{"compound": "ordered In1.5Ga0.5O3", "space_group": "R3", "method": "HSE06@PBE", "calculated Eg^dir [eV]": 3.038}
{"compound": "lithium niobium tantalum oxide Li2NbTaO6", "space_group": "R3", "method": "HSE06@PBE", "calculated Eg^dir [eV]": 6.071}
{"compound": "yttrium indium nitride YInN2", "space_group": "P3m1", "system": "on the lattice of ScInN2", "method": "LDA", "calculated Eg^dir [eV]": 1.185}
{"compound": "aluminum niobium oxide AlNbO4", "space_group": "Cmmm", "system": "+1% biaxial strain in the (001) plane", "method": "HSE06@PBE", "calculated Eg^dir [eV]": 3.348}
{"compound": "pre-perovskite PbTiO3", "space_group": "I4/m", "method": "PBE0", "calculated Eg^dir [eV]": 4.091}
{"compound": "barium yttrium tantalum oxide Ba2YTaO6", "space_group": "P4/mmm", "system": "+1% uniaxial strain along [110]", "method": "HSE06@PBE", "calculated Eg^dir [eV]": 4.317, "measured": "unstrained Ba2YTaO6 (Fm-3m): band gap = 4.6 eV (powder, diffuse reflectance)"}
{"compound": "RbPbI2Br", "space_group": "Pmmm", "system": "at 8 GPa", "method": "GW (G₀W₀@PBEsol)", "calculated Eg^dir [eV]": 2.083}
{"compound": "Cd4PTe2Br", "space_group": "Pmm2", "system": "+1.6% uniaxial strain along [100]", "method": "GLLB-SC", "calculated Eg^dir [eV]": 1.022}
{"compound": "CoAl2O4", "space_group": "Fd-3m", "system": "+3.6% biaxial strain in the (001) plane, other dimensions held", "method": "HSE06", "calculated Eg^dir [eV]": 5.113, "maximum local spin moment [Bohr magnetons]": 2.545, "measured": "CoAl2O4 (Fd-3m): band gap = 3.9 eV (powder, nanostructure, diffuse reflectance); unstrained CoAl2O4 (spinel, Fd-3m): ordered moment = 2.4 μB (powder, for Co, 1.6 K, zero-field 59Co NMR with measured hyperfine coupling)"}
{"compound": "gallium bismuth oxide GaBiO4", "space_group": "P3_121", "method": "PBE", "calculated Eg^dir [eV]": 1.029}
{"compound": "GeSi2O6", "space_group": "C222", "method": "HSE06", "calculated Eg^dir [eV]": 6.591}
{"compound": "potassium tantalum niobium oxide K2TaNbO6", "space_group": "R3m", "method": "PBE0@PBE", "calculated Eg^dir [eV]": 4.659}